Simulation summary

NiRu2Ge2 (P4/mbm), at 5 GPa by r2SCAN meta-GGA → calculated band-gap energy 0.0 eV
C13H10N4O5 (C2), at 1.5 GPa by rVV10 → calculated band-gap energy 1.6 eV
CH6BF4N3 (R3m), at 6 gigapascals by HISS → calculated band-gap energy 8.1 eV [lab value: CH6BF4N3 (R3m) at ambient pressure: optical gap 6.42 eV (UV transmission cut-off edge)]
MoSeTe (Cm), biaxial ε∥ = -1.5%, (100) plane by HSE06@PBE → calculated band-gap energy 1.2 eV
87R-SiC, biaxial ε∥ = +2.4%, (11-20) plane by DFT-LDA → calculated band-gap energy 1.7 eV [lab value: unstrained SiC (6H, P63mc): band gap 3.05 eV]
huntite-type YAl3B4O12, at 4 gigapascals by HSE12s → calculated band-gap energy 7.8 eV [lab value: YAl3B4O12 (R32) at ambient pressure: optical gap 7.5 eV (ultraviolet transmission cutoff)]
Xe (P63/mmc) by LDA (VWN) → calculated band-gap energy 5.8 eV [lab value: Xe (solid): band gap 9.28 eV (Wannier exciton series limit, exciton absorption spectra)]
V3Mo3Sb2 (R32) by rSCAN → calculated band-gap energy 0.0 eV
Tb2O2S (I4/mmm) by PBE0 → calculated band-gap energy 4.0 eV
TaMnNiRh (I-4m2) by AM05 → calculated band-gap energy 0.0 eV
ordered Sr0.5Ca0.5Ge2O5 (P1) by r²SCAN0 → calculated band-gap energy 5.6 eV
La2GaAl2Sb (P-6m2) by LAK → calculated band-gap energy 0.0 eV
CaInCuS3 (Cmcm) by HSE06 hybrid DFT → calculated band-gap energy 1.7 eV
Cr3NbHf2N6 (P3m1), at 10 gigapascals by HSEsol → calculated band-gap energy 0.0 eV
CaTe (R-3m) by HSE06+D3(BJ) → calculated band-gap energy 2.8 eV [lab value: CaTe (Fm-3m): optical gap 4.1 eV]
Cs2MnF2Cl4 (I4/mmm) by r2SCAN meta-GGA → calculated band-gap energy 1.4 eV
AgCuCoSn (Pmmm), under +1.5% shear between [010] and [100] by HSE06 hybrid DFT → calculated band-gap energy 0.0 eV
Sr3Cd2SnGe (Imm2) by GAM → calculated band-gap energy 0.0 eV
BaPbSn2O6 (Amm2), biaxial ε∥ = +1%, (001) plane by GLLB-SC → calculated band-gap energy 2.6 eV
NiSi (Pmmn) by optPBE-vdW → calculated band-gap energy 0.0 eV [lab value: NiSi (Pnma): band gap 0 eV (metallic, no gap)]
Hf8Zn (I4/mmm), at 2 gigapascals by GAM → calculated band-gap energy 0.0 eV
CdHg2S2Se (R3m), -1.5% biaxial strain in the (0001) plane by GAM → calculated band-gap energy 0.0 eV
TiTa4Cr5 (P4/mmm) by optB88-vdW → calculated band-gap energy 0.0 eV
ordered Sc3Zr0.5Ti0.5O (Cm) by DFT-LDA → calculated band-gap energy 0.0 eV